GGA-PBE run on MnSnN2 (space group C2/m) finished: shortest N nearest-neighbour distance = 2.245 Å, distance from N to its farthest first-shell neighbor = 2.329 Å
GGA-PBEsol run on rhombohedral Al2BiLaO6 (space group R3) (remark: doubtful: it includes the strain energy of another functional's geometry) finished: formation energy per atom = -2.82 eV per atom
GFN1-xTB (tight binding) run on orthorhombic Ge6Si5Sn (space group Pmm2), [010] axis strained by +1.5%, remaining dimensions unchanged finished: elastic strain energy = 2.174 meV/atom, σ (uniaxial, tension positive) = 1.887 GPa
GGA-PBEsol run on trigonal Ba3Nb2O9Sn (space group P-3m1), +0.75% shear, axes [11-20] and [1-100] finished: average nearest-neighbor distance = 2.169 Å, shortest O nearest-neighbour distance = 1.903 Å, distance from O to its farthest first-shell neighbor = 2.122 Å
rSCAN run on tetragonal Ba2O6SnTa (space group P4/mmm) (remark: doubtful) finished: density of states within about 0.2 eV of the Fermi energy = 0.100 states/eV per atom
LDA run on orthorhombic LiO8S2Y (space group Amm2), under 15 GPa finished: a = 6.296 Å, b-axis length = 6.414 Å, cell parameter along the c axis = 5.837 Å, D_calc = 4.057 g/cm^3, average nearest-neighbor distance = 1.562 Å, shortest O nearest-neighbour distance = 1.445 Å
LAK run on orthorhombic Fe2Ga (space group Cmmm) finished: density of states within about 0.4 eV of the Fermi energy = 0.354 states/eV per atom, maximum local spin moment = 2.619 μ_B
GGA-PBE run on KI (space group Pm-3m) finished: calculated direct band gap = 3.585 eV; vs observed: KI (rocksalt, Fm-3m): band gap 6.0 eV
rSCAN run on tetragonal CoNiSi4 (space group I4_1/amd) finished: calculated bandgap energy = 0.00 eV
PET-OMat-S (machine-learned potential) run on orthorhombic AlGaInSb3 (space group Imm2), (100) in-plane biaxial strain of +2% finished: volume = 33.1 Å³ per atom
PET-MAD-S 1.6 (machine-learned potential) run on rhombohedral CGeSn2 (space group R3m) finished: compression modulus = 71 GPa
GGA-PBE run on rhombohedral AlInO3 (space group R3c) (remark: without LO-TO splitting) finished: maximum zone-center phonon frequency (no LO-TO splitting) = 656 cm^-1
PBE+D3(BJ) run on 1T-tantalum disulfide, +0.5% strain applied along the [1-100] axis finished: ⟨ε⊥⟩ = -0.080 %
PET-OMat-S (machine-learned potential) run on monoclinic ordered PbSi0.5Ge1.5 (space group Cm), +1.2% strain applied along the [001] axis finished: elastic strain energy = 0.597 meV/atom, σ (uniaxial, tension positive) = 0.549 GPa
AM05 run on CrVO4 (space group Pmn21), on the lattice of CrNbO4 finished: density of states within about 0.4 eV of the Fermi energy = 0.478 states/eV per atom, maximum local spin moment = 2.267 μ_B; vs observed: unstrained CrVO4 (Cmcm): ordered moment 2.1 μB (for Cr, 4.2 K)
HSE06@PBE run on trigonal BaLi2MgO8P2 (space group P-3) finished: calculated bandgap energy = 7.52 eV
GGA-PBE run on orthorhombic Hf2MoO8V (space group Cmm2) finished: magnetic moment per atom = 0.25 μB per atom
LDA run on trigonal Al2Co5Cu (space group P3m1) finished: formation energy per atom = -0.08 eV per atom
SevenNet-l3i5 (machine-learned potential) run on monoclinic Al3As2Sb (space group Cm) finished: formation energy per atom = -0.36 eV per atom
PET-OMat-S (machine-learned potential) run on hexagonal B5InN6 (space group P-6m2) (remark: doubtful: it includes the strain energy of another functional's geometry) finished: formation energy per atom = 0.39 eV per atom
HSE06@PBE run on monoclinic CdGeH2O4 (space group Pm), (001) biaxial strain, ε∥ = -3%, ε⊥ = 0 finished: calculated bandgap energy = 3.46 eV
GGA-PBE run on Pt2GeSi (space group Pmc21), +2.25% shear strain between [100] and [001] finished: density of states within about 0.2 eV of the Fermi energy = 0.248 states/eV per atom, elastic strain energy = 1.259 meV/atom, σ_shear = 1.112 GPa
GGA-PBEsol run on trigonal CrMoN5W3 (space group P3m1), +0.5% strain applied along the [0001] axis finished: a = 2.819 Å, cell parameter along the c axis = 14.09 Å, D_calc = 13.18 g/cm^3, average nearest-neighbor distance = 2.136 Å, shortest W nearest-neighbour distance = 2.133 Å, distance from W to its farthest first-shell neighbor = 2.203 Å
GGA-PBEsol run on MoSe2 (molybdenum diselenide), two-dimensional (2D) nanosheet, uniaxial strain εxx = +0.5%, x ∥ shortest lattice vector finished: ionisation energy = 5.37 eV
PBEsol+D3 run on orthorhombic magnesium germanium nitride, (001) in-plane biaxial strain of -0.75% finished: calculated direct band gap = 2.807 eV; vs observed: MgGeN2 (Pna21): band gap 4.28 eV (film, optical transmittance)
PBE+D3(BJ) run on SnSiO4 (space group F222), -3% biaxial strain in the (001) plane, other dimensions held finished: elastic strain energy = 12.54 meV/atom, half-trace of the in-plane stress tensor (compression negative) = -4.007 GPa
HSE06@PBE run on rhombohedral ordered In0.5Ga0.5S (space group R3m), (0001) in-plane biaxial strain of +1% finished: calculated direct band gap = 1.392 eV
r²SCAN run on triclinic SiO2 (silica) (space group P1) finished: volume = 17.0 Å³ per atom; vs observed: volume 14.74 Å³/atom (diffraction)
mBJ run on orthorhombic AsGaPTl (space group Pmm2) (remark: doubtful: the gap is so narrow that the bands may be inverted) finished: hole effective mass (harmonic mean over directions) = 0.060 mₑ
r²SCANh run on orthorhombic Cs2MnS2 (space group Ibam) finished: magnetic moment per atom = 1.00 μB per atom
LDA run on trigonal ordered In0.5Al0.5Sb (space group P3m1), (0001) in-plane biaxial strain of -1% finished: hole effective mass (harmonic mean over directions) = 0.077 mₑ
r²SCAN run on cubic AlPd3 (space group Pm-3m), at the lattice parameters of Ni3Al finished: density of states within about 0.2 eV of the Fermi energy = 0.563 states/eV per atom, ⟨vF⟩ = 4.733 10⁵ m/s